Computed values

1. CaB6 in Pm-3m, No. 221, with the lattice vectors of LaB6: PET-OMAD-S (machine-learned potential) G_VRH 65.04 GPa, VRH-averaged elastic modulus E 166.0 GPa, second-order elastic constant C11 358.2 GPa, second-order elastic constant C12 6.01 GPa, second-order elastic constant C44 28.33 GPa, Poisson's ratio (Voigt–Reuss–Hill average) 0.276; vs measured: unstrained CaB6 (Pm-3m): Young's modulus = 451.11 GPa (293 K)
2. FeCrSiGe in P2_1, No. 4, +1% biaxial (100) strain at constant perpendicular cell length: LDA density of states within about 0.2 eV of the Fermi energy 0.826 states/eV per atom, spin polarisation in the vicinity of the Fermi level -28.06 %, largest local magnetic moment (spin contribution) 0.932 μB
3. GaSb, +1.5% strain along the [110] axis, no transverse cell relaxation: PBE mean nearest-neighbor separation 2.699 Å, minimum first-shell distance around Ga 2.699 Å, maximum distance from Ga to its first-shell neighbors 2.711 Å
4. NbP in I4_1md, No. 109: PBE (remark: without LO-TO splitting) ω_max(Γ) 381 cm^-1; vs measured: highest zone-centre phonon = 389.2 cm⁻¹ (non-centrosymmetric body-centred tetragonal (NbAs type), single crystal, 300 K, polarized micro-Raman)
5. Ag3CuBr4 in R-3m, No. 166: HSEsol computed band-gap energy 1.55 eV
6. Si2CO6 in C222, No. 21: MACE-MPA-0 (machine-learned potential) mean atomic volume 11.8 A^3/atom
7. OsSe2 in Pa-3, No. 205, biaxial ε_∥ = -2.4%, (001) plane: MACE-MPA-0 (machine-learned potential) energy relative to the unstrained structure 29.87 meV per atom, average in-plane stress (σ_xx + σ_yy)/2 (tensile > 0) -11.61 GPa
8. CoAgAl2 in P4/mmm, No. 123: PBEsol bulk modulus 138 GPa
9. Mn2SiB in Pmn2_1, No. 31, with the lattice vectors of Mn2GaB: PBEsol magnetic moment 0.85 μB/atom
10. ordered Ge0.5Si0.5O2 in Cmmm, No. 65: vdW-DF-cx harmonic mean of the directional hole effective masses 1.272 mₑ
11. LiCaPb2 in F-43m, No. 216: MACE-MPA-0 (machine-learned potential) (remark: without LO-TO splitting) ω_max(Γ) 195 cm^-1
12. WCu5 in P6_322, No. 182: r²SCAN unit-cell parameter a 4.467 Å, cell parameter along the c axis 8.578 Å, mass density 11.23 g/cm^3, mean nearest-neighbor separation 2.565 Å
13. In4Al2B2Sb3As5 in Amm2, No. 38: PBEsol mean atomic volume 25.4 A^3/atom
14. InTe, 2D form: r²SCAN electron affinity 3.78 eV
15. BiSb in P2/m, No. 10: PBEsol mean atomic volume 32.5 A^3/atom
16. beta-MoB in Cmcm, No. 63: PBEsol mean atomic volume 10.2 A^3/atom; vs measured: MoB (I41/amd): volume = 10.23 Å³/atom (diffraction)
17. wurtzite GaP in P6_3mc, No. 186: PBE G_VRH 50.76 GPa, VRH-averaged elastic modulus E 124.7 GPa, second-order elastic constant C11 150.5 GPa, second-order elastic constant C12 46.50 GPa, second-order elastic constant C13 29.75 GPa; vs measured: GaP (F-43m): shear modulus = 56.5 GPa, Young's modulus = 140 GPa
18. ScInGaN3 in Imm2: PBEsol heat of formation -0.73 eV atom⁻¹
19. Ag2InSn in P3m1, -1.6% biaxial strain in the (0001) plane: PET-MAD-S 1.6 (machine-learned potential) mean atomic volume 21.4 A^3/atom
20. Ta2VNbO10 in Amm2, at 10 GPa: PBE mean atomic volume 15.0 A^3/atom
21. FePdCo2 in I4/mmm, No. 139, biaxial ε_∥ = +2.4%, (001) plane: EAM (force field) energy relative to the unstrained structure 3.215 meV per atom, average in-plane stress (σ_xx + σ_yy)/2 (tensile > 0) 1.353 GPa
22. LiAg3Ir2O6 in C2/m, No. 12: PBE unit-cell parameter a 5.348 Å, b-axis lattice constant 9.252 Å, cell parameter along the c axis 6.596 Å, mass density 8.574 g/cm^3, mean nearest-neighbor separation 2.060 Å, angle between the a and c axes of the conventional cell 105.8 °; vs measured: a = 5.287, b = 9.151, c = 6.503 Å (295 K, powder XRD, on the paper's own axes)
23. Mo4S3Se3Te2 in Pm, No. 6, biaxial ε_∥ = -2%, (001) plane: PBE+D3(BJ) unit-cell parameter a 5.554 Å, b-axis lattice constant 3.217 Å, cell parameter along the c axis 12.88 Å, mass density 7.016 g/cm^3, mean nearest-neighbor separation 2.474 Å, minimum first-shell distance around Te 2.695 Å
24. Nb6PtAl in Pm-3, No. 200, with the lattice vectors of Mo6PtAl: PBE mean nearest-neighbor separation 2.563 Å, ⟨d⟩ from the Nb site to its 14 NNs 2.900 Å